DFT results

monoclinic CaCr2Ga2O7 in C2/c was studied in PBE+U, where its energy of formation equals -2.33 eV/atom.
monoclinic HfTaC2 in Cm was studied in rSCAN (remark: doubtful: it includes the strain energy of another functional's geometry), where its energy of formation equals -0.98 eV/atom.
In3GaS6 in R3 was studied in DFT-PBE, where its energy of formation equals -0.52 eV/atom.
Within PET-OMat-S (machine-learned potential), tetragonal MnFeCo3Pd3 in P4mm is found to have an energy of formation of -0.04 eV/atom.
orthorhombic Sr2SnTiO6 in Pmm2 was studied in DFT-PBE (remark: doubtful: it includes the strain energy of another functional's geometry), where its energy of formation equals -2.63 eV/atom.
ZrTiWN3 in P3m1 was studied in DFT-PBEsol, where its energy of formation equals -1.28 eV/atom.
monoclinic Li2NiZrO4 in C2/m was studied in DFT-PBE, where its energy of formation equals -2.20 eV/atom.
Within DFT-PBE, HfGe2NbO8 in C222 is found to have an energy of formation of -2.24 eV/atom.
tetragonal Hf4Ti3C3N4 in I4mm was studied in DFT-PBE, where its energy of formation equals -1.39 eV/atom.
B2 TiCu in Pm-3m (started as P4/mmm) was studied in DFT-PBE (remark: doubtful: it includes the strain energy of another functional's geometry), where its energy of formation equals -0.07 eV/atom. Measurements on TiCu (P4/nmm) find a formation enthalpy of -22.25 kJ/mol (calorimetry).
AuFeTe2 in P-3m1 was studied in DFT-PBE, where its energy of formation equals 0.07 eV/atom.
monoclinic Pt2PdNiSi4 in Pm was studied in DFT (LDA) (remark: doubtful: it includes the strain energy of another functional's geometry), where its energy of formation equals -0.66 eV/atom.